* Ti2CO6 (C222, no. 21): DFT-PBE volume per atom 15.4 Å³ per atom
* ordered In0.5Ga0.5Se (P-3m1, no. 164): MACE-MPA-0+D3(BJ) (machine-learned potential) volume per atom 27.5 Å³ per atom
* zinc-blende gallium phosphide (F-43m, no. 216): PBE+D3(BJ) volume per atom 20.5 Å³ per atom [experiment: volume 20.24 Å³/atom (diffraction)]
* ordered PdGe0.125Si0.875 (Pm, no. 6): DFT-PBEsol volume per atom 14.7 Å³ per atom
* Al3GaO6 (R3): SevenNet-l3i5 (machine-learned potential) volume per atom 9.1 Å³ per atom
* lithium calcium nitride (Li4CaN2) (I41/amd, no. 141): MACE-MPA-0+D3(BJ) (machine-learned potential) volume per atom 12.2 Å³ per atom
* ordered Sn0.5Ge0.5Sb (P-3m1, no. 164): PET-OMAD-S (machine-learned potential) volume per atom 26.0 Å³ per atom
* WSiC2 (P3m1): DFT-PBEsol volume per atom 11.5 Å³ per atom
* SnGe (F-43m): PET-OMAD-S (machine-learned potential) volume per atom 28.5 Å³ per atom
* Ta3S2O2 (Pm, no. 6): DFT-PBE volume per atom 16.9 Å³ per atom
* CdMg2ZnSe4 (P-42m): WC volume per atom 26.3 Å³ per atom
* tantalum (Im-3m, no. 229): BLYP volume per atom 18.9 Å³ per atom [experiment: volume 18.01 Å³/atom (diffraction)]
* rock-salt silver chloride (Fm-3m, no. 225): DFT-r2SCAN volume per atom 21.3 Å³ per atom [experiment: volume 21.33 Å³/atom (diffraction)]
* MgZn4S4O (Imm2, no. 44): DFT-PBEsol volume per atom 17.8 Å³ per atom
* ordered Mg0.75Zn0.25O (Pm-3m, no. 221): DFT-r2SCAN volume per atom 9.4 Å³ per atom
* Bi2SbAsSeTe5 (Pm, no. 6): PBE+D4 volume per atom 31.0 Å³ per atom